First-principles data

We ran MACE-MPA-0 (machine-learned potential) on Ni substituting for Cu in chalcopyrite CuGaSe2 [I-42d] (1 in 8) and found that its substitution energy is 0.52 eV.
We ran PET-OMat-S+D3(BJ) (machine-learned potential) on ordered InAs0.25P0.75 [Amm2, No. 38] and found that its atomic volume is 26.3 Å3/atom.
Experimentally, MgSnO3 (phase not stated) has an optical gap of 3.38 eV (film, direct allowed, spray-deposited from 1:1 Mg:Sn solution, annealed at 500 C, Tauc plot). We ran DFT (PBEsol) on ilmenite-type magnesium metastannate and found that its computed energy gap is 2.49 eV.
We ran PBE+D3(BJ) on neutral antisite Pb on the Cd sublattice in PbCdNa2 [F-43m, No. 216] (32-atom simulation cell) and found that its near-Fermi-level density of states (DOS, window half-width ≈ 0.4 eV) is 0.260 states/eV per atom.
When ordered Hf0.5Zr0.5Si [P21/m, No. 11] is calculated with DFT (PBE), the lowest optical-branch frequency at the BZ center (negative for an imaginary mode) is 111.7 1/cm.
We ran MACE-MPA-0 (machine-learned potential) on GaInCuLiO4 [P3m1, No. 156] and found that its ΔHf is -1.56 eV/atom.
Experiment gives bulk CdS (sphalerite, F-43m) a band gap of 2.4 eV. We ran HSE06 hybrid DFT on the (110) surface of zinc-blende CdS [F-43m] (6.2 Å film) and found that its computed energy gap is 2.82 eV.
When InMo3Se3 [P63/m, No. 176] is calculated with CHGNet 0.3.0 (machine-learned potential), the atomic volume is 23.2 Å3/atom.
When ordered Sn0.75Ge0.25 [P-4m2, No. 115] is calculated with rVV10, the near-Fermi-level density of states (DOS, window half-width ≈ 0.4 eV) is 0.151 states/eV per atom and the mixing energy relative to Ge and Sn in the Fd-3m structure is 31.02 meV atom⁻¹.
When a neutral Al-on-B antisite in AlBN2 [P-4m2] (32-atom cell) is calculated with DFT (PBE), the average outward displacement of the defect's nearest neighbors is 0.220 Å and the maximum change in position of a host atom is 0.220 Å.
We ran rVV10 on a sheet of WSSe [R3m, No. 160] (layer count 3) (remark: doubtful) and found that its electron affinity χ is 3.43 eV.
When the alpha-sodium ferrite(11-20) surface (film 9.2 angstroms in thickness) is calculated with DFT (PBE) (remark: not the ground state), the ⟨dNN⟩ is 2.000 Å, the vertical distance between the film's topmost and bottommost nuclei is 8.375 Å and the minimum interatomic distance is 1.804 Å.
When the (0001) surface of hcp Cd [P63/mmc] (11.3 Å film) is calculated with PBEsol+SOC (remark: doubtful), the near-Fermi-level density of states (DOS, window half-width ≈ 0.2 eV) is 0.193 states/eV per atom.
We ran DFT (PBEsol) on CuCr3N [Pm-3m, No. 221] (remark: doubtful: the average over energy may be far from the value at the Fermi level itself, and can even change the other way) and found that its near-Fermi-level density of states (DOS, window half-width ≈ 0.4 eV) is 1.187 states/eV per atom.
We ran optB88-vdW on the Cu3Au-type Cu3Pt(111) surface (film 10.8 angstroms in thickness) and found that its near-Fermi-level density of states (DOS, window half-width ≈ 0.2 eV) is 0.365 states/eV per atom.
When BeZn4Se5 [I-4m2] is calculated with PET-OMat-S (machine-learned potential), the lowest optical-branch frequency at the BZ center (negative for an imaginary mode) is 54.00 1/cm.
Measurements on bulk Bi2PbSe4 (R-3m) find a band gap of 0.32 eV. We ran HSE06 hybrid DFT on a sheet of Bi2PbSe4 [R-3m, No. 166] (layer count 2) and found that its computed lowest direct bandgap is 0.936 eV.
Measurements on bulk LaY (phase not stated) find a band gap of 0 eV (a metal, no gap). We ran DFT (PBE) on the (11-20) surface of LaY [R3m] (5.5 Å film) and found that its computed energy gap is 0.00 eV.
As measured, RuO2 (P42/mnm) has a work function of 4.9 eV. When the rutile-type ruthenia(001) surface (film 7.7 angstroms in thickness) is calculated with vdW-DF-C09, the electron work function is 4.32 eV.
In the lab, bulk InGaO3 (β-Ga2O3 type, C2/m) shows a band gap of 3.3 eV (approximate). We ran DFT (PBE) on the (11-20) surface of InGaO3 [R3c] (7.9 Å film) and found that its computed lowest direct bandgap is 1.478 eV.
When the GaIn2Sb3(100) surface [I-4m2, No. 119] (film 9.0 angstroms in thickness) is calculated with DFT (PBEsol), the surface energy σ is 0.47 J/m2.
In the lab, Mg (P63/mmc) shows a work function of 3.66 eV. We ran PBEsol+D3(BJ) on the face-centered cubic elemental magnesium(311) surface (film 6.8 angstroms in thickness) and found that its electron work function is 3.54 eV.
When I substituting for Te (next to 3 Bi and 3 Sn) in SnBiSbTe4 [R3m] (1 in 16) is calculated with DFT-LDA, the computed occupied-unoccupied gap is 0.000 eV.
We ran DFT (PBE) on a neutral Ga vacancy (site 2 of 2) in InGa2AlO6 [R3] (40-atom cell) and found that its average outward displacement of the defect's nearest neighbors is 0.190 Å and its maximum change in position of a host atom is 0.432 Å.
When the ordered Sb2Se0.5Te2.5(010) surface [Cm, No. 8] (film 4.2 angstroms in thickness) is calculated with DFT (PBE), the surface energy σ is 0.13 J/m2.
When a sheet of plumbous iodide (PbI2) [P63mc, No. 186] (layer count 2) is calculated with PBE+D3(BJ), the cleaving energy is 0.20 J/m2.
We ran HSE06@PBE on Be3ZnO3Se [Pm] and found that its computed max. energy gap near EF is 1.297 eV and its computed occupied-unoccupied gap is 1.297 eV.
We ran PET-OMat-S (machine-learned potential) on Al2PN [P-4m2] and found that its elastic Debye temperature θD is 673.7 K.
When W6Ti [C2/m, No. 12] is calculated with SevenNet-l3i5 (machine-learned potential), the G_Hill is 63.98 GPa, the Young's modulus E in the Hill approximation is 177.9 GPa, the Poisson's ratio (Voigt–Reuss–Hill average) is 0.390, the polycrystalline longitudinal elastic wave velocity vl is 4.597 km/s, the aggregate shear-wave velocity VS is 1.951 km/s and the elastic Debye temperature θD is 259.3 K.
When ordered W0.5Mo0.5S0.5Te1.5 [Pmc21, No. 26] is calculated with rev-vdW-DF2, the atomic volume is 23.8 Å3/atom.
When the AuPd(11-20) surface [P-6m2, No. 187] (film 7.0 angstroms in thickness) is calculated with DFT (PBEsol), the electron work function is 5.05 eV.
When MoTiN [I41md, No. 109] is calculated with DFT (PBEsol), the unit-cell parameter a is 4.189 Å, the cell length c is 8.082 Å, the ρ_calc is 7.391 g/cm³, the ⟨dNN⟩ is 2.041 Å and the minimum interatomic distance is 2.034 Å.